With DFT (PBEsol), we obtain for In2AlP3 (No. 44) (remark: without LO-TO splitting) a highest-frequency Γ mode without LO–TO splitting of 418 cm-1.
With PET-OMat-S+D3(BJ) (machine-learned potential), we obtain for Se (No. 12) (pressurized to 1 GPa) (remark: without LO-TO splitting) a highest-frequency Γ mode without LO–TO splitting of 357 cm-1. As measured, Se (trigonal, P3121) at ambient pressure has a highest zone-centre phonon of 233 cm⁻¹ (vibrational spectroscopy).
With DFT (PBEsol), we obtain for Ba2Lu2O5 (No. 123) (pressurized to 12 GPa) (remark: without LO-TO splitting) a highest-frequency Γ mode without LO–TO splitting of 812 cm-1.
With optB88-vdW, we obtain for VNi3Se4 (No. 215) (remark: without LO-TO splitting) a highest-frequency Γ mode without LO–TO splitting of 319 cm-1.
With DFT (PBEsol), we obtain for Cd3Hg2S4Te (Imm2) (+3% biaxial strain in the (100) plane, other dimensions held) (remark: without LO-TO splitting) a highest-frequency Γ mode without LO–TO splitting of 249 cm-1.
Calculations on V3Te2 (No. 139) with DFT-LDA (remark: without LO-TO splitting) yield a highest-frequency Γ mode without LO–TO splitting of 341 cm-1.
Calculations on MoPtO4 (No. 109) (in the MnPtO4 lattice) with DFT (PBEsol) (remark: without LO-TO splitting) yield a highest-frequency Γ mode without LO–TO splitting of 844 cm-1.
With PET-MAD-S 1.6 (machine-learned potential), we obtain for Ba2RhVO6 (No. 225) (remark: without LO-TO splitting) a highest-frequency Γ mode without LO–TO splitting of 701 cm-1.
With r2SCAN meta-GGA, we obtain for super-Cmcm InSb (-1.2% axial strain in the [100] direction) (remark: doubtful: it relaxed to a cell whose proportions differ from the given one's by over 8%; without LO-TO splitting) a highest-frequency Γ mode without LO–TO splitting of 157 cm-1. In the lab, unstrained InSb (F-43m) shows a highest zone-centre phonon of 184.8 cm⁻¹.
Calculations on Al2NP (No. 156) with PET-OMat-S (machine-learned potential) (remark: without LO-TO splitting) yield a highest-frequency Γ mode without LO–TO splitting of 628 cm-1.
Calculations on NaBTiO4 (I-4) with HISS (remark: without LO-TO splitting) yield a highest-frequency Γ mode without LO–TO splitting of 1027 cm-1.
Calculations on CsNa2Bi (Pmmn) (at 3 GPa) with HSE06 hybrid DFT (remark: doubtful: the result may have an error that comes from the set-up or the analysis; without LO-TO splitting) yield a highest-frequency Γ mode without LO–TO splitting of 176 cm-1.
With rVV10, we obtain for ordered LuInSe2.5S0.5 (No. 8) (remark: without LO-TO splitting) a highest-frequency Γ mode without LO–TO splitting of 268 cm-1.
Calculations on CaCdAl8O14 (No. 5) (+0.75% axial strain in the [010] direction) with DFT (PBEsol) (remark: without LO-TO splitting) yield a highest-frequency Γ mode without LO–TO splitting of 902 cm-1.
With PET-MAD-S 1.6+D3(BJ) (machine-learned potential), we obtain for Ca2SiTe4 (No. 121) (remark: without LO-TO splitting) a highest-frequency Γ mode without LO–TO splitting of 364 cm-1.
With DFT (PBEsol), we obtain for ordered CdSnAs0.5Sb1.5 (No. 5) (+3% axial strain in the [100] direction) (remark: without LO-TO splitting) a highest-frequency Γ mode without LO–TO splitting of 198 cm-1.
Calculations on Rb2NbSeCl5 (No. 107) (pressurized to 2 GPa) with r²SCAN+D3(BJ) (remark: without LO-TO splitting) yield a highest-frequency Γ mode without LO–TO splitting of 356 cm-1.
With r2SCAN meta-GGA, we obtain for LuGaB2O6 (No. 148) (remark: without LO-TO splitting) a highest-frequency Γ mode without LO–TO splitting of 1232 cm-1.
With HSE06 hybrid DFT, we obtain for TaCu2In (No. 225) (remark: without LO-TO splitting) a highest-frequency Γ mode without LO–TO splitting of 181 cm-1.
With DFT (PBEsol), we obtain for CuZn3Te4 (No. 215) (+2% isotropic strain within the (110) plane) (remark: without LO-TO splitting) a highest-frequency Γ mode without LO–TO splitting of 183 cm-1.
With HISS, we obtain for CdZnGe (Cmcm) (remark: doubtful: the cell's symmetry or starting geometry may have kept it from a lower structure; without LO-TO splitting) a highest-frequency Γ mode without LO–TO splitting of 234 cm-1.
With r2SCAN meta-GGA, we obtain for full-Heusler HfPd2In (remark: without LO-TO splitting) a highest-frequency Γ mode without LO–TO splitting of 153 cm-1.
With HSE06 hybrid DFT, we obtain for BaPt4In (No. 216) (remark: without LO-TO splitting) a highest-frequency Γ mode without LO–TO splitting of 198 cm-1.
Calculations on WTiMo2Te8 (Pmm2) (at 2 GPa) with rVV10 (remark: without LO-TO splitting) yield a highest-frequency Γ mode without LO–TO splitting of 275 cm-1.